Computed values

We ran DFT-LDA on TiCrFe₂S₄ in #10 (remark: doubtful: the average over energy may be far from the value at the Fermi level itself, and can even change the other way) and found that its DOS spin polarization near EF is -40.72 %.
We ran DFT (PBEsol) on substitutional Au on the Cu site in L11 NiCu (doped with 12.5% gold) (remark: doubtful) and found that its DOS spin polarization near EF is -14.01 %, its total spin magnetic moment of the cell is 1.126 μB and its largest local spin magnetic moment μ_spin is 0.151 μB.
We ran DFT (PBE) on substitutional Mn on the Ni site in RuNiAl₂ in #225 (on 1 of 8 sublattice sites) (remark: doubtful) and found that its DOS spin polarization near EF is -12.74 %, its total spin magnetic moment of the cell is 0.236 μB and its largest local spin magnetic moment μ_spin is 0.423 μB.
We ran DFT (PBE) on MnS₂ in #227 (remark: doubtful: the average over energy may be far from the value at the Fermi level itself, and can even change the other way) and found that its DOS spin polarization near EF is -10.18 %.
We ran LDA (VWN) on the (111) surface of L12 Fe3Pt in Pm-3m (6.4 Å film) (remark: doubtful) and found that its DOS spin polarization near EF is -52.19 %.
We ran DFT (PBEsol) on substitutional Ag on the Co site in half-Heusler MnCoSb in #216 (on 1 of 8 sublattice sites) (remark: doubtful: the average over energy may be far from the value at the Fermi level itself, and can even change the other way) and found that its DOS spin polarization near EF is 61.24 %.
We ran DFT (PBEsol) on the (100) surface of ZrTiCoSi2 in I-4m2 (5.6 Å film) and found that its DOS spin polarization near EF is -9.22 %.
We ran DFT (PBEsol) on a neutral Na vacancy defect in a sheet of NaTiWO₄ (28 atoms per supercell) (remark: doubtful: the average over energy may be far from the value at the Fermi level itself, and can even change the other way) and found that its DOS spin polarization near EF is 32.94 %.
We ran DFT (PBEsol) on NdB₆ in #221 and found that its DOS spin polarization near EF is 92.30 % and its largest local spin magnetic moment μ_spin is 3.284 μB. Experiment gives it an ordered moment of 1.74 μB (for Nd, roughly).
When F substituting for O (site 4 of 4) in SrLiFeO3 in P2/m (16.7% F) is calculated with DFT (PBEsol) (remark: doubtful), the DOS spin polarization near EF is -88.72 %.
We ran PW91 on a film with its surfaces parallel to the (001) planes of TaAl₁₂ (ca. 8 Å thick, outermost aluminum exchanged for titanium) and found that its DOS spin polarization near EF is 17.32 % and its largest local spin magnetic moment μ_spin is 0.473 μB.
We ran DFT (PBE) on substitutional Y on the Sc site in MgCu2-type ScFe₂ (on 1 of 8 sublattice sites) (remark: doubtful: the average over energy may be far from the value at the Fermi level itself, and can even change the other way) and found that its DOS spin polarization near EF is 1.47 %.
We ran r²SCAN+rVV10 on MnSb₂Se₄ in #2 (remark: not the ground state; doubtful) and found that its DOS spin polarization near EF is 59.35 %.
We ran DFT (PBE) on the (100) facet of rutile MoO₂ in #136 (thickness t = 7.0 Å) and found that its DOS spin polarization near EF is 4.84 %.
We ran DFT-LDA on the (112̄0) facet of CoPd in #166 (thickness t = 9.2 Å) (remark: doubtful) and found that its DOS spin polarization near EF is -74.07 %.
We ran r2SCAN meta-GGA on a neutral Co vacancy in VCo2Al in Fm-3m (32-atom cell) (remark: doubtful: the average over energy may be far from the value at the Fermi level itself, and can even change the other way) and found that its DOS spin polarization near EF is 73.47 %.